When HfZrNbN3 (P3m1, trigonal) is calculated with SevenNet-0 (machine-learned potential), the bulk modulus B is 290 GPa.
We ran PBEsol on a (1 0 0) slab of La2Ni2In (P4/mbm, tetragonal) (slab thickness = 3.8 Å) and found that its calculated Eg is 0.00 eV. Experiment gives bulk La2Ni2In (P4/mbm) a band gap of 0 eV (a metal, no gap).
When the neutral O_i defect in hcp Ti (36-atom supercell) is calculated with PBEsol, the max. displacement of host atoms is 0.040 Å.
We ran PBEsol on InGaC3N6 (R3c, rhombohedral) and found that its calculated Eg is 2.03 eV.